First-principles data

DFT (LDA) gives HfPt7 (Fm-3m) a calculated band gap of 0.0 eV.

DFT (r2SCAN) predicts that yttrium molybdenum carbide (Y2Mo2C3) (C2/m) has a calculated band gap of 0.0 eV.

MN12-SX predicts that tungsten (Fd-3m) (biaxially strained by +2.25% in the (001) plane) has a calculated band gap of 0.0 eV. In the lab, unstrained W (Im-3m) shows a band gap of 0 eV (a metal, no gap).

HSE12s+SOC gives Ta2AuNiCu2In2 (P-4m2) a calculated band gap of 0.0 eV.

hybrid DFT (HSE06) gives tetragonal hafnia ([001]–[110] shear strain: +1.5%) a calculated band gap of 6.4 eV. Experimentally, unstrained HfO2 (amorphous) has a band gap of 5.7 eV (electron energy loss spectroscopy).

PBEsol+DMFT gives Pt5Ni7 (P2) a calculated band gap of 0.0 eV.

DFT (LDA) gives Li2KICl2 (I-42m) (in the Li2TlICl2 lattice) a calculated band gap of 4.3 eV.

GW (G0W0 from r2SCAN) gives Cd2AlBiO6 (R3) (on the lattice of Cd2GaBiO6) a calculated band gap of 1.6 eV.

HSE06+D3 predicts that zirconium palladium sulfide (Zr2PdS6) (P-1) has a calculated band gap of 1.5 eV.

r2SCAN+D3(BJ) predicts that P2S3 (Pnma) has a calculated band gap of 0.9 eV.

PBEsol+DMFT predicts that Ti2GeN (P63/mmc) has a calculated band gap of 0.0 eV.

DFT (r2SCAN) predicts that cesium magnesium cadmium germanide (Cs4MgCdGe2) (C2/m) has a calculated band gap of 0.5 eV.

hybrid DFT (HSE06) gives tantalum niobium tungsten carbide (TaNb6WC4) (P3m1) (biaxially strained by +1% in the (0001) plane) a calculated band gap of 0.0 eV.

HSE06+D3(BJ) predicts that C8H5NiS5 (P21) has a calculated band gap of 1.2 eV.

vdW-DF-cx gives vanadium titanium zirconium nitride (V2TiZr2N5) (R3m) (uniaxial [0001] strain of +1.5%) a calculated band gap of 0.0 eV.

MS-B86bl gives calcium iron antimonide (CaFeSb2) (P4/nmm) (pressure: 3 GPa) a calculated band gap of 0.0 eV.

EV93 predicts that Zn4Hg3Se3Te4 (R3m) has a calculated band gap of 0.0 eV.

DFT-PBEsol gives hafnium tungsten nitride (Hf2W2N3) (Imm2) (biaxially strained by -3% in the (010) plane, cell otherwise fixed) a calculated band gap of 0.0 eV.

DFT (r2SCAN) predicts that the Nb-Co-Cu compound NbCoCu4 (F-43m) (biaxially strained by +3% in the (001) plane) has a calculated band gap of 0.0 eV.

M11 predicts that barium borate (R3c) (uniaxial [0001] strain of +1%) has a calculated band gap of 11.6 eV. Experimentally, unstrained BaB2O4 (β, R3c) has a band gap of 6.43 eV (single crystal, 298 K, direct).

hybrid DFT (HSE06) predicts that the Co-Pt-Fe compound Co3Pt2Fe3 (R-3m) has a calculated band gap of 0.0 eV.

HSE06+D3(BJ) gives C14H10In2Cl4O4 (P-1) (in the C14H10Al2Cl4O4 lattice) a calculated band gap of 4.2 eV.

hybrid DFT (HSE06) gives the Ta-Cr-Ag compound Ta2CrAg (P4/mmm) a calculated band gap of 0.0 eV.

evGW0@r2SCAN gives MgAg2GeTe4 (Ama2) a calculated band gap of 0.7 eV.

M11 gives silver magnesium tin sulfide (Ag2MgSnS4) (I-42m) a calculated band gap of 6.3 eV.

hybrid DFT (HSE06) gives V3B4 (Immm) a calculated band gap of 0.0 eV.

hybrid DFT (HSE06) predicts that BaSrScSbO6 (R3) has a calculated band gap of 5.6 eV.

PBEsol+DMFT predicts that MnCoB2 (Pmc21) has a calculated band gap of 0.0 eV.

DFT (r2SCAN) predicts that CuBaOH (P4/nmm) has a calculated band gap of 0.0 eV.

hybrid DFT (HSE06) predicts that titanium cobalt germanide (Ti2CoGe2) (C2/m) (pressure: 15 GPa) has a calculated band gap of 0.0 eV.

DFT (r2SCAN) gives copper silver oxide (Cu3AgO4) (Cmmm) a calculated band gap of 0.0 eV.

DFT (r2SCAN) predicts that the Rh-Pt compound Rh5Pt3 (I-4m2) (in the Co5Pt3 lattice) has a calculated band gap of 0.0 eV.